Calculations on SnSi6C7 (I-4m2) with PET-OMAD-S (machine-learned potential) yield a lowest Γ-point phonon frequency excluding acoustic modes (imaginary reported as negative) of 113.7 cm-1, a κl,avg (300 K) of 165.3 W m-1 K-1, a lattice thermal conductivity κ⊥ (normal to c) at 300 K of 217.3 W m-1 K-1 and an orientation-averaged phonon thermal conductivity at 300 K for isotopically pure material of 201.9 W m-1 K-1.
With LC-ωPBE, we obtain for RbK2ReO4 (I-4) (-0.8% (001) biaxial strain) a lowest Γ-point phonon frequency excluding acoustic modes (imaginary reported as negative) of 71.70 cm-1.
With DFT-PBEsol, we obtain for KSnS3 (P-1) (-4.5% (001) biaxial strain) a lowest Γ-point phonon frequency excluding acoustic modes (imaginary reported as negative) of 62.74 cm-1.
With DFT-r2SCAN, we obtain for Cu2CdGeS2Te2 (Fmm2) a lowest Γ-point phonon frequency excluding acoustic modes (imaginary reported as negative) of 46.01 cm-1.
With DFT-HSE06, we obtain for HfIrPtAu (Pmmm) a lowest Γ-point phonon frequency excluding acoustic modes (imaginary reported as negative) of 103.4 cm-1.
With DFT-PBEsol, we obtain for NaHClBr (Cm) (-0.75% (100) biaxial strain) a lowest Γ-point phonon frequency excluding acoustic modes (imaginary reported as negative) of 72.45 cm-1, an orientationally averaged electronic relative permittivity εr,∞ of 2.583 and a directionally averaged long-wavelength refractive index of 1.607.
With DFT-PBEsol, we obtain for SnGe7C4 (P3m1) (-0.5% axial strain in the [11-20] direction) a lowest Γ-point phonon frequency excluding acoustic modes (imaginary reported as negative) of 40.23 cm-1.
Calculations on PbAl2O4 (P6322) with DFT-r2SCAN yield a lowest Γ-point phonon frequency excluding acoustic modes (imaginary reported as negative) of -134.0 cm-1.
Calculations on Cs2InCl5 (I4mm) with DFT-PBEsol yield a lowest Γ-point phonon frequency excluding acoustic modes (imaginary reported as negative) of 24.72 cm-1, an orientationally averaged electronic relative permittivity εr,∞ of 2.696, a directionally averaged long-wavelength refractive index of 1.642 and a linear birefringence (e-ray index minus o-ray index) of -0.042.
Calculations on AgZn3InS5 (P1) with DFT-r2SCAN yield a lowest Γ-point phonon frequency excluding acoustic modes (imaginary reported as negative) of 44.89 cm-1, an orientationally averaged electronic relative permittivity εr,∞ of 5.780 and a directionally averaged long-wavelength refractive index of 2.404. In the lab, AgZn3InS5 (phase not stated) shows a refractive index of 2.5 (at 532 nm, along c, 298 K).
Calculations on NbPt2Cu (Pmmm) with DFT-HSE06 yield a lowest Γ-point phonon frequency excluding acoustic modes (imaginary reported as negative) of 102.6 cm-1.
Calculations on NaIn3P2Te2 (P-4m2) (-3% (001) biaxial strain) with HISS yield a lowest Γ-point phonon frequency excluding acoustic modes (imaginary reported as negative) of 25.42 cm-1.
With DFT-PBEsol, we obtain for stannite-type Cu2CdSnTe4 (+1.6% axial strain in the [001] direction) a lowest Γ-point phonon frequency excluding acoustic modes (imaginary reported as negative) of 42.63 cm-1.
With DFT-PBEsol, we obtain for YZn4Ag (F-43m) a lowest Γ-point phonon frequency excluding acoustic modes (imaginary reported as negative) of 68.41 cm-1.
With DFT-HSE06, we obtain for HfTaIn4 (P4/mmm) (+1% (001) biaxial strain) a lowest Γ-point phonon frequency excluding acoustic modes (imaginary reported as negative) of 61.21 cm-1.
With DFT-HSE06, we obtain for Cu2Al (Cmc21) a lowest Γ-point phonon frequency excluding acoustic modes (imaginary reported as negative) of 71.96 cm-1.
Calculations on V4FeW3 (Im-3m) with PET-OMAD-S (machine-learned potential) yield a lowest Γ-point phonon frequency excluding acoustic modes (imaginary reported as negative) of 137.7 cm-1.
With DFT-HSE06, we obtain for VGaF6 (R-3) a lowest Γ-point phonon frequency excluding acoustic modes (imaginary reported as negative) of 100.5 cm-1.
With DFT-PBEsol, we obtain for NaHBrI (Pm) a lowest Γ-point phonon frequency excluding acoustic modes (imaginary reported as negative) of 40.00 cm-1, an orientationally averaged electronic relative permittivity εr,∞ of 3.271 and a directionally averaged long-wavelength refractive index of 1.809.
With DFT-r2SCAN, we obtain for Lu3RhNi2 (P4/mmm) (on the lattice of Sc3RhNi2) a lowest Γ-point phonon frequency excluding acoustic modes (imaginary reported as negative) of 69.18 cm-1.
Calculations on chalcopyrite MgSiAs2 (I-42d) with PBEsol+D3(BJ)-ATM yield a lowest Γ-point phonon frequency excluding acoustic modes (imaginary reported as negative) of 66.81 cm-1.
With rVV10, we obtain for TiNBr (R-3m) a lowest Γ-point phonon frequency excluding acoustic modes (imaginary reported as negative) of 78.55 cm-1.
Calculations on W3MoS3Se5 (P3m1) (at 3 GPa) with PET-MAD-S 1.6+D3(BJ) (machine-learned potential) yield a lowest Γ-point phonon frequency excluding acoustic modes (imaginary reported as negative) of 11.80 cm-1.
With DFT-r2SCAN, we obtain for SnO2 (C2/m) a lowest Γ-point phonon frequency excluding acoustic modes (imaginary reported as negative) of 128.8 cm-1, an orientationally averaged electronic relative permittivity εr,∞ of 3.651 and a directionally averaged long-wavelength refractive index of 1.911. Experimentally, SnO2 (P42/mnm) has an electronic permittivity of 4.05 (average over crystal directions) and a refractive index of 1.997 (at 589 nm).